First-principles data

Crystal & Symmetry & Case & Method & Remark & Result & observed \\
\hline
Sr2HfS4 & I4/mmm & - & DFT-LDA & doubtful: the gap is so narrow that the bands may be inverted & electron effective mass m* 0.21 m_e & - \\
monoclinic LiCdGaTe3 & Cm & - & DFT-LDA & doubtful & electron effective mass m* 0.12 m_e & - \\
MnMg3Se4 & P-42m & - & HSE06 hybrid DFT & - & total magnetic moment per atom 0.00 μB per atom & - \\
tetragonal CaPdAl6 & P4/mmm & - & HISS & - & calculated Eg 0.00 eV & - \\
tetragonal Zr2Sn & I4/mcm & - & PET-MAD-S 1.6 (machine-learned potential) & - & G_VRH 60.46 GPa; Young's modulus (Voigt–Reuss–Hill average) 151.0 GPa; c11 170.9 GPa; c12 65.10 GPa; c13 56.58 GPa; c33 205.7 GPa & - \\
zircon scandium vanadate & - & - & r2SCAN meta-GGA & - & c44 32.97 GPa; maximum zone-centre phonon frequency ω_max of the modelled cell 938.6 1/cm; VRH Poisson's ratio 0.356; polycrystalline longitudinal elastic wave velocity vl 7.886 km s⁻¹; shear sound speed (polycrystalline) 3.725 km s⁻¹; Debye temperature from elastic constants 548.0 K & - \\
tetragonal HfTiSi & P4/nmm & ε_[110] = +0.8%, uniaxial & r2SCAN meta-GGA & - & lowest zone-center optical phonon frequency (negative if imaginary) 107.1 1/cm & - \\
tetragonal TiNiCo5 & P4/mmm & - & r2SCAN meta-GGA & doubtful & lowest zone-center optical phonon frequency (negative if imaginary) 120.8 1/cm & - \\
cubic Cs2NaAlBr6 & Fm-3m & - & HSE06 hybrid DFT & doubtful & reciprocal of the direction-averaged inverse hole effective mass 1.334 m_e & - \\
rhombohedral La2PTe & R-3m & - & r2SCAN meta-GGA & - & intrinsic resistivity at 300 K 31.5 micro-ohm cm & - \\
orthorhombic Hg5Se3Te2 & Imm2 & - & HSE06 hybrid DFT & - & calculated Eg 0.00 eV & - \\
monoclinic HfSnO4 & C2/c & (100) plane strained biaxially by -0.75% & r2SCAN meta-GGA & - & mean atomic volume 11.2 A^3/atom & - \\
trigonal Zr2S2SeTe & P3m1 & (0001) in-plane biaxial strain of +1.5%, no out-of-plane cell relaxation & r²SCAN+D3(BJ) & - & lowest zone-center optical phonon frequency (negative if imaginary) 24.27 1/cm & - \\
monoclinic La4Pt4I3Br & Cm & - & rVV10 & - & bulk modulus K 31 GPa & - \\
Ca2PdNiZn & Imm2 & +3% biaxial strain in the (001) plane & r2SCAN meta-GGA & - & unit-cell parameter a 4.308 Å; b lattice parameter 9.003 Å; c 5.357 Å; ρ_calc 4.966 g/cm³; average nearest-neighbor distance 2.723 Å; shortest Pd–neighbor distance in the first coordination shell 2.620 Å & - \\
CdSe & R3m & - & HSE06 hybrid DFT & - & mean atomic volume 29.0 A^3/atom & CdSe (P63mc): volume = 28.05 Å³/atom (diffraction) \\
cubic MgLuYAl & F-43m & at the lattice parameters of MgLaYAl & MS1 & - & N(E) within ~0.2 eV of EF 0.580 states/eV per atom; avg. Fermi velocity vF 4.401 10⁵ m/s & - \\
tetragonal MgAg2GeSe4 & I-42m & - & r2SCAN meta-GGA & - & lowest zone-center optical phonon frequency (negative if imaginary) 35.93 1/cm & - \\
AlZr2Au3 & P4/mmm & - & PET-OMAD-S (machine-learned potential) & - & G_VRH 32.30 GPa; Young's modulus (Voigt–Reuss–Hill average) 89.67 GPa; c11 142.5 GPa; c12 129.7 GPa; c13 116.6 GPa; c33 198.2 GPa & - \\
orthorhombic K2Li4AsSb & Pmm2 & - & PBEsol+D3 & - & mean atomic volume 24.1 A^3/atom & - \\
tetragonal LaSiAl3 & I4mm & at the lattice parameters of LaGaAl3 & DFT (PBEsol) & - & phonon-limited basal-plane resistivity at room temperature 31.57 micro-ohm cm; 300 K lattice-scattering resistivity along c 21.91 micro-ohm cm; λ 0.623; electron mean free path λ (300 K) 6.218 nm & - \\
cubic Rh2GaGe & Fm-3m & - & optB88-vdW & - & N(E) within ~0.2 eV of EF 0.955 states/eV per atom; avg. Fermi velocity vF 2.823 10⁵ m/s & - \\
monoclinic MgHgZnCdTe4 & Cm & - & PBEsol+D3 & - & mean atomic volume 32.2 A^3/atom & - \\
monoclinic gallium monochloride & C2/m & under +2.4% shear between [100] and [010] & HSE06+D3 & - & lowest zone-center optical phonon frequency (negative if imaginary) 70.83 1/cm & - \\
Cd4ZnTe5 & R3m & - & rVV10 & - & reciprocal of the direction-averaged inverse hole effective mass 0.115 m_e & - \\
cubic MgRuPdIn & F-43m & - & r2SCAN meta-GGA & - & unit-cell parameter a 6.345 Å; ρ_calc 9.011 g/cm³; average nearest-neighbor distance 2.748 Å & - \\
monoclinic Hg2Ge2P3As & C2 & - & mBEEF & - & formation enthalpy 0.01 eV atom⁻¹ & - \\
CsRb3TeHI & Imm2 & - & DD-PBE0 & - & calculated Eg 3.90 eV & - \\
tetragonal NaLiCuPS4 & I-4 & (001) plane strained biaxially by +1.6% & r²SCAN+D3(BJ) & without LO-TO splitting & highest optical phonon frequency at Γ 531 1/cm & - \\
ZrRu2Si & Fm-3m & -2% uniaxial strain along [001] & DFT (PBEsol) & - & mean atomic volume 14.4 A^3/atom & - \\
Sn3N4 & Pnma & on the lattice of Zr3N4 & DFT (PBEsol) & - & calculated Eg 0.41 eV & unstrained Sn3N4 (γ, spinel, Fd-3m): band gap = 1.6 eV (direct, approximate) \\
Pd3S2 & R32 & - & HSE06 hybrid DFT & - & mean atomic volume 17.1 A^3/atom & - \\